We ran PBE+D3 on cubic potassium silicofluoride and found that its calculated E_gap is 7.4 eV. Experiment gives it an optical gap of 9.6 eV (powder, 7.3 K, exciton peak in synchrotron VUV luminescence excitation spectrum). When LiPdIn2 [Fm-3m] is calculated with DFT-PBE, the elastic stiffness constant C44 is 47.47 GPa and the Poisson's ratio (Hill) is 0.328. When Mg2GaVP4 [I-4] (+2% biaxial strain in the (100) plane, other dimensions held) is calculated with optB88-vdW, the calculated E_gap is 0.0 eV. We ran DFT-PBEsol on SnGe3Se4 [Cmmm] and found that its formation energy per atom is -0.3 eV atom⁻¹. When BC8 silicon (+2% (001) biaxial strain) is calculated with DFT (LDA), the mean atomic volume is 18 Å^3/atom. In experiments on unstrained Si (Ia-3), the volume is 18.26 Å³/atom (diffraction). When W2MoCrC4 [Pmm2] (Pmm2 order with 22% unlike pairs) is calculated with WC, the density of states N(E) averaged over approximately E_F ± 0.4 eV is 0.234 states/eV per atom and the energy difference ΔE with respect to the Pmm2 arrangement having 44% dissimilar-atom pairs is 1.331 meV atom⁻¹. When Ge4S2SeTe [Pm] (+2% uniaxial strain along [100]) is calculated with HSE06@PBE, the calculated lowest direct bandgap is 1.339 eV. When tetragonal Mn₃FeNi₁₂ [P4/mmm] (+1.5% (001) biaxial strain) is calculated with DFT (LDA), the calculated E_gap is 0.0 eV. We ran DFT-PBEsol on tetragonal TaVCN [P4/mmm] and found that its total magnetic moment per atom is 0.1 μB/atom. We ran DFT-r2SCAN on YBiMn2O7 [Imma] and found that its calculated gap between occupied and unoccupied bands at the sampled k-points (may overestimate the band gap, reported as 0 below 0.1 eV) is 0.81 eV. When monoclinic GaTaAs₂Br₂ [Pm] is calculated with PBE+D3(BJ), the shortest bond length from Ta to its first coordination sphere is 2.544 angstrom and the largest Ta–ligand distance in the first coordination shell is 2.949 angstrom. When tetragonal RbAgO [I4/mmm] (lattice fixed to that of CsAgO) is calculated with HSE06@PBE, the calculated E_gap is 2.8 eV. When orthorhombic Sn₂GeSi [Pmm2] (+2% (001) biaxial strain) is calculated with DFT (LDA), the largest Si–ligand distance in the first coordination shell is 2.598 angstrom and the lattice strain perpendicular to the (001) planes is -1.876 %. We ran PET-MAD-S 1.6 (machine-learned potential) on trigonal SnSi₅ [P3m1] (remark: without LO-TO splitting) and found that its highest Γ-point phonon frequency is 494 cm⁻¹. We ran DFT-PBE on Co3O4 [Fd-3m] (remark: not the ground state) and found that its mean atomic volume is 9 Å^3/atom. Measurements on it find a volume of 9.43 Å³/atom (301 K, diffraction). When tetragonal K₂TaSbO₆ [P4/mmm] is calculated with DFT-PBEsol, the Θ_D (elastic) is 628.9 K. When cubic Na₄Br₃Cl [Pm-3m] is calculated with HSE06@PBE, the calculated lowest direct bandgap is 5.562 eV. When rhombohedral ZrMoCN [R3m] is calculated with PET-OMAD-S (machine-learned potential), the G_VRH is 145.0 GPa, the Young's modulus E in the Hill approximation is 366.7 GPa, the elastic stiffness constant C11 is 447.6 GPa, the elastic stiffness constant C12 is 169.3 GPa, the elastic stiffness constant C13 is 174.8 GPa and the elastic stiffness constant C33 is 403.8 GPa. We ran DFT-PBEsol on face-centered cubic barium metal and found that its bulk elastic modulus is 9 GPa. Experimentally, Ba (Im-3m) has a bulk modulus of 9.3 GPa (quoted experiment). We ran PET-OMAD-S+D3(BJ) (machine-learned potential) on BaSrZr2O6 [P4/mmm] (-0.75% biaxial strain in the (001) plane) and found that its mean atomic volume is 14 Å^3/atom. When trigonal InGaAlN₃ [P3m1] (+0.75% (11-20) biaxial strain) is calculated with HSE06@PBE, the calculated E_gap is 2.3 eV. When hexagonal Zn₂Sn₃O₈ [P6₃mc] (biaxially strained by -3% in the (0001) plane, cell otherwise fixed) is calculated with DFT-PBEsol (remark: doubtful), the hole effective mass (harmonic mean over directions) is 2.598 m_e. We ran DFT-r2SCAN on hexagonal Fe₆GaSb [P-6m2] (collinear AFM, moments changing sign from one (0001) plane to the next) (remark: doubtful: it includes the strain energy of another functional's geometry) and found that its relative energy vs. the run started from ferromagnetic order is 240.8 meV per Fe atom. We ran DFT-PBEsol on monoclinic GST-225 [Cm] and found that its mean atomic volume is 30 Å^3/atom. When rhombohedral LaBiAl₂O₆ [R32] (biaxially strained by +3% in the (0001) plane, cell otherwise fixed) is calculated with MACE-MPA-0 (machine-learned potential), the total energy per atom referenced to zero strain is 26.83 meV atom⁻¹ and the average in-plane stress (σ_xx + σ_yy)/2 (tensile > 0) is 12.00 GPa. When a sheet of MnGaAlS4 is calculated with DFT-PBE (remark: not the ground state), the density of states N(E) averaged over approximately E_F ± 0.2 eV is 0.249 states/eV per atom, the spin polarization near the Fermi level is 22.08 % and the largest atomic spin magnetic moment is 3.885 μB. We ran DFT (LDA) on monoclinic In₂AsSb [Cm] and found that its calculated E_gap is 0.0 eV. In the lab, InAs0.50Sb0.50 (alloy, zinc blende, F-43m) shows a band gap of 0.11 eV (film, 5 K, magneto-infrared transmission). We ran DFT-PBEsol on tetragonal TiCo₂Al [P4/mmm] (uniaxial [001] strain of -3%) and found that its ⟨ε_⊥⟩ is 0.980 %. When tetragonal TiNbC₂ [P4/mmm] (external pressure of 1.5 GPa) is calculated with DFT-PBE, the a-axis lattice constant is 3.119 angstrom, the lattice constant c is 4.401 angstrom, the crystal density is 6.393 g cm⁻³, the mean nearest-neighbour (NN) spacing is 2.201 angstrom, the shortest bond length from Nb to its first coordination sphere is 2.201 angstrom and the largest Nb–ligand distance in the first coordination shell is 2.205 angstrom. We ran DFT-PBE on rhombohedral Ag₃Co₃Sn₂ [R3m] (collinear AFM, moments changing sign from one (10-10) plane to the next) and found that its density of states N(E) averaged over approximately E_F ± 0.4 eV is 0.835 states/eV per atom, its largest atomic spin magnetic moment is 1.392 μB and its energy relative to the ferromagnetically initialized state is -0.55 meV per Co atom. When monoclinic Li₂CdSiO₄ [C2/m] (+2.4% (001) biaxial strain) is calculated with DFT-PBEsol, the mean atomic volume is 10 Å^3/atom. In experiments on unstrained Li2CdSiO4 (Pnma), the volume is 11.11 Å³/atom (diffraction). When monoclinic VMoGe₄ [P2₁/m] (uniaxial ε_[100] = -3%, ε_⊥ = 0) is calculated with optB86b-vdW, the density of states N(E) averaged over approximately E_F ± 0.4 eV is 0.430 states/eV per atom.